monoclinic In3N2As (Cm, No. 8) / PBEsol / atomic volume 18.9 Å³/atom
4H-tin disulfide / LDA / atomic volume 21.7 Å³/atom
VPd2Au (P4/mmm) / PBEsol / atomic volume 14.7 Å³/atom
orthorhombic MnZn5 (Cmmm, No. 65) / LDA / atomic volume 12.8 Å³/atom
monoclinic SrGeSb2O8 (C2/m, No. 12) / MACE-MPA-0 (machine-learned potential) / atomic volume 15.1 Å³/atom
SrNiZnGa (R3m) / r2SCAN / atomic volume 21.1 Å³/atom
trigonal CdCo2O3 (P3m1, No. 156) / PBEsol (remark: not the ground state) / atomic volume 12.4 Å³/atom
trigonal PbGe8Si3 (P3m1, No. 156) / SOGGA / atomic volume 22.9 Å³/atom
rhombohedral tin diselenide (SnSe2) (R3m, No. 160) / vdW-DF2 (remark: doubtful: it relaxed to a cell whose proportions differ from the given one's by over 8%) / atomic volume 30.0 Å³/atom [observed: SnSe2 (P-3m1): volume 25.74 Å³/atom (diffraction)]
tetragonal Rb2TiCl4Br2 (I4/mmm, No. 139) / GAM / atomic volume 30.8 Å³/atom
herzenbergite (tin monosulfide), +1.5% biaxial strain in the (001) plane / MACE-MPA-0 (machine-learned potential) / atomic volume 26.5 Å³/atom [observed: unstrained SnS (Pnma): volume 24.19 Å³/atom (diffraction)]
α-VIr / PBEsol / atomic volume 13.4 Å³/atom [observed: volume 13.67 Å³/atom (diffraction)]